First-principles data

crystal	symmetry	method	remark	result	experimental value
W3O5	Pnma	HSE06	-	largest local moment 0.40 μB; magnetization 0.00 T; magnetic energy difference ΔE = E_other − EFM (lowest-energy other order) -15 meV per magnetic atom	-
GeRuO4	C2/m	r²SCAN	-	largest local moment 0.58 μB; magnetization 0.00 T; magnetic energy difference ΔE = E_other − EFM (lowest-energy other order) -52 meV per magnetic atom	-
Cr2ReO6	P42/mnm	r2SCANh	-	largest local moment 2.43 μB; magnetization 0.89 T; magnetic energy difference ΔE = E_other − EFM (lowest-energy other order) 5 meV per magnetic atom	ordered moment = 1.63 μB (for Cr, 2 K, neutron powder diffraction)
rock-salt vanadium nitride	-	r²SCAN	-	largest local moment 1.05 μB; magnetization 0.00 T; magnitude of the spin polarization at the Fermi level 0.00 %; magnetic energy difference ΔE = E_other − EFM (lowest-energy other order) -141 meV per magnetic atom	-
Co5NiPt2	P4/mmm	r²SCAN	-	largest local moment 2.11 μB; magnetization 1.37 T; magnitude of the spin polarization at the Fermi level 69 %; magnetic energy difference ΔE = E_other − EFM (lowest-energy other order) 50 meV per magnetic atom	-
CuZr2MoN4	P-6m2	r²SCAN	the magnetic order is undecided	largest local moment 0.52 μB; magnetization 0.10 T; magnitude of the spin polarization at the Fermi level 56 %; magnetic energy difference ΔE = E_other − EFM (lowest-energy other order) 0.0 meV per magnetic atom	-
CoNi5GeTe2	I4mm	r²SCAN	-	largest local moment 1.79 μB; magnetization 0.00 T; magnitude of the spin polarization at the Fermi level 0.00 %; magnetic energy difference ΔE = E_other − EFM (lowest-energy other order) -14 meV per magnetic atom	-
trivanadium silicide (V3Si)	Fm-3m	r²SCAN	-	largest local moment 1.27 μB; magnetization 0.00 T; magnitude of the spin polarization at the Fermi level 0.00 %	-